DFT results

MACE-MPA-0 (machine-learned potential) run on YCuOS (space group R-3m) finished: volume = 15.9 Å³/atom
optB88-vdW run on tetragonal Cu2PdY3 (space group P4/mmm, No. 123) finished: volume = 21.0 Å³/atom
HSE06+D3(BJ) run on YbOCl (space group R-3m), at 4 GPa finished: volume = 16.8 Å³/atom
r²SCAN run on tetragonal Rb2Cs2OBr2 (space group I4/mmm, No. 139) finished: volume = 39.1 Å³/atom
MS-PBEl run on cubic ZnAuZrMg (space group F-43m, No. 216) finished: volume = 18.1 Å³/atom
LAK run on zinc-blende indium monoantimonide (space group F-43m, No. 216), +1% [110] uniaxial strain finished: volume = 37.8 Å³/atom; vs measured: unstrained InSb (F-43m): volume = 33.85 Å³/atom (diffraction)
AM05 run on trigonal BeSrSbH (space group P3m1, No. 156) finished: volume = 18.6 Å³/atom
PET-OMat-S (machine-learned potential) run on tetragonal CaCs2H4 (space group I4/mmm, No. 139) finished: volume = 23.7 Å³/atom
revTPSS run on rhombohedral Be3CdSe3Te (space group R3m, No. 160) finished: volume = 21.3 Å³/atom
HSE06 run on orthorhombic Sn4Cu (space group Ccce, No. 68) finished: volume = 24.0 Å³/atom
r²SCAN run on orthorhombic cobalt monosilicide (CoSi) (space group Pnma, No. 62), +0.5% [010] uniaxial strain finished: volume = 11.4 Å³/atom
PBEsol run on tetragonal Cu2Mg2Ba (space group I4/mmm, No. 139), +1.5% [001] uniaxial strain finished: volume = 22.8 Å³/atom
LDA run on trigonal ZrSiC2 (space group P3m1, No. 156), under 5 GPa pressure finished: volume = 12.5 Å³/atom
LDA run on Pb2CdS3 (space group P-3m1) finished: volume = 22.8 Å³/atom
MACE-MPA-0 (machine-learned potential) run on orthorhombic AlB2P2As (space group Imm2, No. 44), (100) plane strained biaxially by -0.5% finished: volume = 14.9 Å³/atom
r²SCAN run on Cd2Hg2SeSTe2 (space group Pm) finished: volume = 31.3 Å³/atom
PBEsol run on orthorhombic Li4RbCsF6 (space group Cmmm, No. 65) finished: volume = 12.8 Å³/atom
r2SCAN+D4 run on trigonal Al3NPAs (space group P3m1, No. 156), +2% [1-100] uniaxial strain finished: volume = 17.6 Å³/atom
SCAN run on trigonal RhAgS2 (space group P3m1, No. 156) finished: volume = 18.0 Å³/atom
r2SCAN+D4 run on CsK3Cl4 (space group Cmmm), +3% biaxial strain in the (010) plane finished: volume = 35.6 Å³/atom
CHGNet 0.3.0 (machine-learned potential) run on tetragonal plumbic oxide (PbO2) (space group I4/m, No. 87) finished: volume = 18.4 Å³/atom; vs measured: PbO2 (P42/mnm): volume = 13.88 Å³/atom (diffraction)
r²SCAN run on orthorhombic Pd2Zr (space group Fmmm, No. 69) finished: volume = 17.2 Å³/atom
PBEsol run on orthorhombic Be2Cd2S3Se (space group Amm2, No. 38), under 10 GPa pressure finished: volume = 17.5 Å³/atom
r²SCAN run on tetragonal VPb2O4 (space group I4/mmm, No. 139) finished: volume = 13.5 Å³/atom
rVV10 run on monoclinic WSeTe (space group Pm, No. 6) finished: volume = 24.4 Å³/atom
PBEsol run on monoclinic Bi2Pd8PtNi (space group C2/m, No. 12), under 3 GPa pressure finished: volume = 15.5 Å³/atom
r2SCAN+rVV10 run on HfZr2PbO8 (space group I-42m) finished: volume = 11.6 Å³/atom
HSE06 run on cubic Rh3Ti (space group Pm-3m, No. 221), +3% [111] uniaxial strain finished: volume = 14.0 Å³/atom; vs measured: unstrained Rh3Ti (Pm-3m): volume = 13.96 Å³/atom (diffraction)
HSE06 run on CaPbSSe (space group R3m) finished: volume = 26.5 Å³/atom
HSE06 run on tetragonal CdZnZrLa (space group I4/mmm, No. 139) finished: volume = 24.0 Å³/atom
r²SCAN run on RbNaTeCl6 (space group P312) finished: volume = 33.5 Å³/atom
SCAN run on tetragonal Ni2LaP2 (space group I4/mmm, No. 139), under 2.5 GPa pressure finished: volume = 15.0 Å³/atom; vs measured: Ni2LaP2 (I4/mmm) at ambient pressure: volume = 15.47 Å³/atom (diffraction)